1. SnZrSr2O6 [C2/m], neutral zirconium-on-strontium antisite, 30-atom cell: HSE12s theoretical maximum bandgap in the neighbourhood of the Fermi energy 2.879 eV, theoretical E_LUMO − E_HOMO 2.552 eV
2. moissanite-6H (SiC), copper-for-silicon substitution (site 1 of 3), 1 in 24: DFT (PBEsol) (remark: doubtful) theoretical maximum bandgap in the neighbourhood of the Fermi energy 0.827 eV [experiment: undoped SiC (6H, P63mc): band gap = 3.02 eV (298 K)]
3. VRbOBr4 [C2]: HSE06+D3 (remark: doubtful: it relaxed to a cell whose proportions differ from the given one's by over 8%) theoretical maximum bandgap in the neighbourhood of the Fermi energy 1.953 eV, theoretical E_LUMO − E_HOMO 1.953 eV
4. AgMgKSe2 [Cmme], neutral silver-on-magnesium antisite, 30-atom cell: hybrid DFT (HSE06) theoretical maximum bandgap in the neighbourhood of the Fermi energy 2.507 eV, theoretical E_LUMO − E_HOMO 0.000 eV
5. CrKS2O8 [P-3], fluorine-for-oxygen substitution (4-fold site), 1 in 24: DFT (PBEsol) theoretical maximum bandgap in the neighbourhood of the Fermi energy 1.432 eV, theoretical E_LUMO − E_HOMO 0.107 eV
6. KMgH9C2O10 [P-1]: DD-r2SCANH theoretical maximum bandgap in the neighbourhood of the Fermi energy 9.881 eV, theoretical E_LUMO − E_HOMO 9.881 eV
7. Al5GaAs6 [P-4m2]: hybrid DFT (HSE06) theoretical maximum bandgap in the neighbourhood of the Fermi energy 2.066 eV, theoretical E_LUMO − E_HOMO 2.066 eV
8. α-Ga2O3 [R-3c], platinum-for-gallium substitution, 1 in 16: r2SCANh theoretical maximum bandgap in the neighbourhood of the Fermi energy 2.613 eV, theoretical E_LUMO − E_HOMO 0.000 eV, total magnetic moment per cell 0.999 Bohr magnetons, highest spin moment of any atom 0.665 Bohr magnetons [experiment: undoped Ga2O3 (α, corundum, R-3c): band gap = 5.1 eV]
9. RbC2O2 [P-1]: HSE12 theoretical maximum bandgap in the neighbourhood of the Fermi energy 4.640 eV, theoretical E_LUMO − E_HOMO 4.640 eV
10. Al3Ga5Sb8 [Pm]: hybrid DFT (HSE06) theoretical maximum bandgap in the neighbourhood of the Fermi energy 0.958 eV, theoretical E_LUMO − E_HOMO 0.958 eV
11. CuCsSe [Cmcm], neutral selenium vacancy, 36-atom cell: r2SCAN+D4 theoretical maximum bandgap in the neighbourhood of the Fermi energy 1.613 eV, theoretical E_LUMO − E_HOMO 1.613 eV
12. WBa3O5Cl2 [P2_1/m], neutral tungsten vacancy, 44-atom cell: r2SCAN0 theoretical maximum bandgap in the neighbourhood of the Fermi energy 2.365 eV, theoretical E_LUMO − E_HOMO 2.238 eV, total magnetic moment per cell 2 Bohr magnetons, highest spin moment of any atom 0.533 Bohr magnetons
13. CdAs2 [Pna21]: PBEsol+D3(BJ) theoretical maximum bandgap in the neighbourhood of the Fermi energy 0.869 eV, theoretical E_LUMO − E_HOMO 0.869 eV [experiment: CdAs2 (I4122): band gap = 1.0 eV (298 K)]
14. ilmenite-type LiNbO3 [R-3], S substituting for O, 1 in 24: hybrid DFT (HSE06) (remark: doubtful: the cell isn't fully relaxed) theoretical maximum bandgap in the neighbourhood of the Fermi energy 4.136 eV, theoretical E_LUMO − E_HOMO 4.136 eV [experiment: undoped LiNbO3 (R3c): band gap = 3.88 eV (UV absorption edge)]
15. Zn3Cd5Se8 [P3m1], neutral selenium vacancy (site 3 of 8), 48-atom cell: HSEsol theoretical maximum bandgap in the neighbourhood of the Fermi energy 1.349 eV, theoretical E_LUMO − E_HOMO 1.349 eV
16. MgHgZnS3 [P3m1]: hybrid DFT (HSE06) theoretical maximum bandgap in the neighbourhood of the Fermi energy 1.915 eV, theoretical E_LUMO − E_HOMO 1.915 eV
17. Ga5In3P7As [Cm], neutral indium vacancy (site 2 of 3), 32-atom cell: DFT (r2SCAN) theoretical maximum bandgap in the neighbourhood of the Fermi energy 1.121 eV, theoretical E_LUMO − E_HOMO 0.000 eV
18. HfGe5N8 [R-3m], neutral nitrogen vacancy (next to 3 Ge and 1 Hf), 28-atom cell: hybrid DFT (HSE06) theoretical maximum bandgap in the neighbourhood of the Fermi energy 1.313 eV, theoretical E_LUMO − E_HOMO 0.000 eV
19. eulytine (Bi4Si3O12), mercury-for-bismuth substitution, 1 in 8: hybrid DFT (HSE06) theoretical maximum bandgap in the neighbourhood of the Fermi energy 3.673 eV, theoretical E_LUMO − E_HOMO 0.000 eV, total magnetic moment per cell 1 Bohr magnetons, highest spin moment of any atom 0.082 Bohr magnetons [experiment: undoped Bi4Si3O12 (I-43d): optical gap = 4.35 eV (single crystal, transmission cut-off wavelength)]
20. Al3Ga3In2N8 [Cm], neutral aluminum-on-gallium antisite (site 2 of 3), 32-atom cell: hybrid DFT (HSE06) theoretical maximum bandgap in the neighbourhood of the Fermi energy 2.683 eV, theoretical E_LUMO − E_HOMO 2.683 eV
21. delafossite YCuO2 [R-3m]: hybrid DFT (HSE06) theoretical maximum bandgap in the neighbourhood of the Fermi energy 3.947 eV, theoretical E_LUMO − E_HOMO 3.947 eV [experiment: YCuO2 (phase not stated): optical gap = 3.5 eV]
22. ScIn2Ga2N5 [Cm]: hybrid DFT (HSE06) theoretical maximum bandgap in the neighbourhood of the Fermi energy 2.172 eV, theoretical E_LUMO − E_HOMO 2.172 eV
23. CdLaCsTe3 [Cmcm], bromine-for-tellurium substitution (4-fold site), 1 in 18: DFT (r2SCAN) theoretical maximum bandgap in the neighbourhood of the Fermi energy 2.124 eV, theoretical E_LUMO − E_HOMO 0.000 eV
24. MgO [Fm-3m]: DD-r2SCANH theoretical maximum bandgap in the neighbourhood of the Fermi energy 8.504 eV, theoretical E_LUMO − E_HOMO 8.504 eV [experiment: band gap = 7.8 eV (direct)]
25. AlGa6As7 [I-4m2], mercury-for-gallium substitution (site 3 of 3), 8.33% Hg: DFT (r2SCAN) theoretical maximum bandgap in the neighbourhood of the Fermi energy 0.761 eV, theoretical E_LUMO − E_HOMO 0.000 eV
26. AgScNa2F6 [R3], neutral silver-on-sodium antisite (site 1 of 2), 30-atom cell: DD-RSH-CAM theoretical maximum bandgap in the neighbourhood of the Fermi energy 8.512 eV, theoretical E_LUMO − E_HOMO 8.512 eV
27. HgMgSe2 [P1], neutral mercury vacancy (site 1 of 2), 32-atom cell: evGW0@r2SCAN theoretical maximum bandgap in the neighbourhood of the Fermi energy 1.681 eV, theoretical E_LUMO − E_HOMO 1.681 eV
28. Ga3NP2 [Imm2], neutral gallium vacancy (next to 2 N and 2 P), 30-atom cell: DFT-LDA theoretical maximum bandgap in the neighbourhood of the Fermi energy 0.245 eV, theoretical E_LUMO − E_HOMO 0.000 eV
29. La2ScFeO6 [P-1], neutral O vacancy (site 2 of 3), 30-atom cell: DFT (r2SCAN) (remark: not the ground state) theoretical maximum bandgap in the neighbourhood of the Fermi energy 0.730 eV, theoretical E_LUMO − E_HOMO 0.000 eV
30. CuRb5Sb2 [R-3m]: DFT (PBEsol) theoretical maximum bandgap in the neighbourhood of the Fermi energy 0.678 eV, theoretical E_LUMO − E_HOMO 0.678 eV
31. LaMgNaTeO6 [P2_1/m], lithium-for-sodium substitution, 1 in 4: hybrid DFT (HSE06) theoretical maximum bandgap in the neighbourhood of the Fermi energy 4.551 eV, theoretical E_LUMO − E_HOMO 4.551 eV
32. Ga5InP6 [Pm], neutral gallium-on-phosphorus antisite (site 1 of 6), 24-atom cell: hybrid DFT (HSE06) theoretical maximum bandgap in the neighbourhood of the Fermi energy 0.503 eV, theoretical E_LUMO − E_HOMO 0.000 eV